DFT results

Ge2 Si1 Sn1 in P6$_{3}$mc, No. 186, +1.6% (0001) biaxial strain by DFT-PBEsol => atomic volume 25.6 Å³ per atom
Pd3Co3Sn2 in R-3m by DFT-PBE => atomic volume 15.1 Å³ per atom
Cu1 Fe1 Zn4 in P6/mmm, No. 191 by SevenNet-0 (machine-learned potential) => atomic volume 13.5 Å³ per atom
Fe2 Mn1 Ni3 in P2/m, No. 10, +1% (001) biaxial strain by DFT-PBE => atomic volume 11.8 Å³ per atom
Ge2 Ni3 Pt2 Si3 in P3m1, No. 156, external pressure of 3 GPa by DFT-r2SCAN => atomic volume 14.8 Å³ per atom
TiO2 in Fd-3m, +2.25% biaxial strain in the (001) plane by PET-OMAD-S (machine-learned potential) => atomic volume 24.3 Å³ per atom [observed: unstrained TiO2 (P42/mnm): volume = 10.41 Å³/atom (diffraction)]
mercury sulfide in P6$_{3}$mc, No. 186 by DFT-PBEsol => atomic volume 25.5 Å³ per atom [observed: HgS (F-43m): volume = 25.05 Å³/atom (diffraction)]
Sr3Zr2SnO9 in P4/mmm by rigid-ion Morse (force field) => atomic volume 14.1 Å³ per atom
CSi3 in Pmma by DFT-r2SCAN => atomic volume 15.4 Å³ per atom
Al3 Y2 Zr3 in Amm2, No. 38, +1% (010) biaxial strain by MACE-MPA-0 (machine-learned potential) (remark: doubtful: it relaxed to a cell whose proportions differ from the given one's by over 8%) => atomic volume 22.3 Å³ per atom
Co1 Ni6 Pt1 Si8 in Pm, No. 6, external pressure of 2.5 GPa by PET-OMat-S (machine-learned potential) => atomic volume 12.3 Å³ per atom
Al1 O6 Ru1 Y2 in Fm$\bar{3}$m, No. 225 by PET-OMat-S (machine-learned potential) => atomic volume 11.1 Å³ per atom
tetragonal GeS2 in I-42d by PBE+D3(BJ) => atomic volume 23.1 Å³ per atom [observed: volume = 22.88 Å³/atom (diffraction)]
Mo1 S4 Sn1 in Cm, No. 8, -1.5% (100) biaxial strain by PBE+D3(BJ) => atomic volume 19.3 Å³ per atom
Hg1 S1 Se1 Zn1 in R3m, No. 160, +0.5% (0001) biaxial strain by DFT-PBEsol => atomic volume 24.0 Å³ per atom
HZO in R$\bar{3}$m, No. 166 by DFT-r2SCAN => atomic volume 10.8 Å³ per atom